According to LDA, HfMoNbSe6 (space group P3m1) has a near-Fermi-level density of states (DOS, window half-width ≈ 0.2 eV) of 0.456 states/eV per atom.

According to PET-MAD-S 1.6 (machine-learned potential), tetragonal Ru2HgSi (space group P4/mmm) (+2.4% uniaxial strain along [110]) has an elastic strain energy of 5.105 meV per atom and a uniaxial stress σ (positive in tension) of 4.558 GPa.

According to PBEsol+SOC, hexagonal ScAuGe (space group P63mc) (+3% biaxial strain in the (11-20) plane) has a calculated band gap of 0.0 eV.

At the CHGNet 0.3.0 (machine-learned potential) level, L11 PtCu (space group R-3m) shows a cell volume per atom of 14 A^3/atom.

According to HSE06, cubic LiF (space group F-43m) has a calculated minimum direct energy gap of 10.32 eV. Experiment gives LiF (Fm-3m) a band gap of 13.6 eV (direct, at zone centre).

According to LDA, trigonal In3Al3PAs5 (space group P3m1) has a cell parameter a of 4.103 Å, a unit-cell parameter c of 20.13 Å, a mass per unit volume of 4.701 g/cm³ and an average nearest-neighbour interatomic distance of 2.472 Å.

According to PBEsol, rhombohedral FeCoSi4 (space group R-3m) (+2.4% biaxial strain in the (0001) plane) has a near-Fermi-level density of states (DOS, window half-width ≈ 0.2 eV) of 0.574 states/eV per atom and a mean biaxial stress (tension positive) of 6.720 GPa.

According to revPBE, CuAu-type NiPt has a near-Fermi-level density of states (DOS, window half-width ≈ 0.2 eV) of 1.476 states/eV per atom, an average Fermi velocity of 3.299 10⁵ m/s, a spin polarization P close to the Fermi level of -43.34 % and a maximum spin magnetic moment on a single atom of 0.680 μ_B. Experiment gives Ni0.5Pt0.5 (alloy, Fm-3m) an ordered moment of 0.28 μB (for Ni, magnetic diffuse neutron scattering).

At the r2SCAN level, monoclinic LaYSc2O6 (space group Cm) (+1.5% uniaxial strain along [100]) shows a mh* (harmonic average over directions) of 2.243 m_e, an elastic strain energy of 0.970 meV per atom and a uniaxial stress σ (positive in tension) of 1.775 GPa.

At the PBE level, FeCoP (space group Amm2) shows a calculated band gap of 0.0 eV.

At the rSCAN level, a nanosheet of WS2 shows an ionization potential of 6.0 eV.

At the PET-MAD-S 1.6 (machine-learned potential) level, orthorhombic NbWO4 (space group Cmmm) (+2.4% biaxial strain in the (001) plane) shows an elastic strain energy of 22.63 meV per atom and a mean biaxial stress (tension positive) of 12.88 GPa.

At the PET-OMAD-S (machine-learned potential) level, monoclinic PdPtGeSi (space group Pm) (+1% biaxial strain in the (001) plane) shows a cell volume per atom of 15 A^3/atom.

At the PW91 level, ZrOHCl (space group Pmm2) (+1.6% biaxial strain in the (001) plane, other dimensions held) shows a near-Fermi-level density of states (DOS, window half-width ≈ 0.2 eV) of 0.595 states/eV per atom and an average Fermi velocity of 2.080 10⁵ m/s.

At the r2SCAN level, tetragonal Pb4SSe3 (space group P4/mmm) shows a calculated band gap of 0.6 eV.

At the PET-OMat-S (machine-learned potential) level, 15R-SiC (-1.5% biaxial strain in the (0001) plane) shows an elastic strain energy of 8.862 meV per atom and a mean biaxial stress (tension positive) of -9.280 GPa.